First-principles data

| crystal | symmetry | case | experimental value | functional | remark | result |
|---|---|---|---|---|---|---|
| ReWS2Se2 | P-6m2 | +0.75% biaxial strain parallel to (0001) | - | r2SCAN+D3(BJ) | - | volume 19 Å^3/atom |
| MoHfN2 | P-6m2 | - | - | optB88-vdW | - | enthalpy of formation -1.3 eV atom⁻¹ |
| ReWTe4 | P-6m2 | at a pressure of 4.5 GPa | - | rev-vdW-DF2 | - | volume 23 Å^3/atom |
| HfO2 | Pca21 | +0.75% biaxial strain in the (001) plane | - | CHGNet 0.3.0 (machine-learned potential) | - | energy difference ΔE with respect to the unstrained lattice 1.232 meV atom⁻¹; mean in-plane normal stress in the tension-positive convention 2.206 GPa |
| ordered Ta0.375Nb0.625N | P3m1 | -1.5% biaxial strain parallel to (0001) | - | r2SCAN meta-GGA | - | cell parameter a 2.904 Å; cell parameter along the c axis 23.18 Å; ρ_calc 10.98 g cm⁻³; mean NN distance 2.213 Å; smallest first-neighbour distance of niobium 2.213 Å; longest Nb bond length in the first coordination shell 2.223 Å |
| rock-salt NaBr | - | -1.2% biaxial strain parallel to (001) | - | AM05 | - | directional harmonic mean hole mass ⟨1/mh*⟩⁻¹ 1.013 m0; energy difference ΔE with respect to the unstrained lattice 1.635 meV atom⁻¹; mean in-plane normal stress in the tension-positive convention -0.573 GPa |
| SnSe | - | sheet | - | HSE03 | - | ionization potential (IP) 4.3 eV |
| Ti3SrBa2O9 | Pm | +2.4% biaxial strain parallel to (001) | - | r2SCAN meta-GGA | doubtful | directional harmonic mean hole mass ⟨1/mh*⟩⁻¹ 1.256 m0 |
| Ni5Se8 | C2/m | - | - | r2SCAN+rVV10 | - | near-Fermi-level density of states (DOS, window half-width ≈ 0.4 eV) 0.567 states/eV per atom |
| ordered SrHf0.5Ti0.5O3 | Fm-3m | - | - | DFT (PBEsol) | - | volume 13 Å^3/atom |
| In2S3 | R-3m | - | In2S3 (R-3c): volume = 21.83 Å³/atom (diffraction) | DFT-LDA | - | volume 21 Å^3/atom |
| ZnSiPAs | P3m1 | - | - | PBE+D3 | - | enthalpy of formation -0.2 eV atom⁻¹ |